First-principles data

* rhombohedral InGeSe (space group R3̄m), start: r²SCAN: G0W0@r²SCAN smallest direct quasiparticle gap from G0W0 on top of r2SCAN 0.79 eV, difference between the direct and fundamental band gaps (G0W0 from r2SCAN) 0.00 eV
* tetragonal OsGa₃ (space group P4₂/mnm), start: r²SCAN: G0W0@r²SCAN smallest direct quasiparticle gap from G0W0 on top of r2SCAN 1.32 eV, difference between the direct and fundamental band gaps (G0W0 from r2SCAN) 0.26 eV
* orthorhombic ScInTe₃ (space group Cmc2₁), start: r²SCAN: G0W0@r²SCAN smallest direct quasiparticle gap from G0W0 on top of r2SCAN 1.57 eV, difference between the direct and fundamental band gaps (G0W0 from r2SCAN) 0.09 eV
* hexagonal InAlO₃ (space group P6₃/mmc), start: r²SCAN: G0W0@r²SCAN smallest direct quasiparticle gap from G0W0 on top of r2SCAN 5.20 eV, difference between the direct and fundamental band gaps (G0W0 from r2SCAN) 0.43 eV
* GaSiO3 (space group P-31m), start: r²SCAN: G0W0@r²SCAN smallest direct quasiparticle gap from G0W0 on top of r2SCAN 6.68 eV, difference between the direct and fundamental band gaps (G0W0 from r2SCAN) 0.00 eV
* Nd4O4Se3 (space group Amm2), start: r²SCAN: G0W0@r²SCAN (remark: 4f levels left out) smallest direct quasiparticle gap from G0W0 on top of r2SCAN 2.60 eV, difference between the direct and fundamental band gaps (G0W0 from r2SCAN) 0.10 eV; vs expt.: band gap 1.87 eV (diffuse reflectance)
* rhombohedral Tl₆WO₁₂ (space group R3̄), start: r²SCAN: G0W0@r²SCAN smallest direct quasiparticle gap from G0W0 on top of r2SCAN 1.27 eV, difference between the direct and fundamental band gaps (G0W0 from r2SCAN) 0.00 eV
* rhombohedral Bi₂Te₂Se (space group R3̄m), start: r²SCAN: G0W0@r²SCAN smallest direct quasiparticle gap from G0W0 on top of r2SCAN 0.44 eV, difference between the direct and fundamental band gaps (G0W0 from r2SCAN) 0.00 eV; vs expt.: band gap 0.3 eV
* hexagonal RbScS₂ (space group P6₃/mmc): G0W0@r²SCAN smallest direct quasiparticle gap from G0W0 on top of r2SCAN 4.41 eV, difference between the direct and fundamental band gaps (G0W0 from r2SCAN) 0.85 eV
* corundum-type Mg₄Ta₂O₉, start: r²SCAN: G0W0@r²SCAN smallest direct quasiparticle gap from G0W0 on top of r2SCAN 6.94 eV, difference between the direct and fundamental band gaps (G0W0 from r2SCAN) 0.00 eV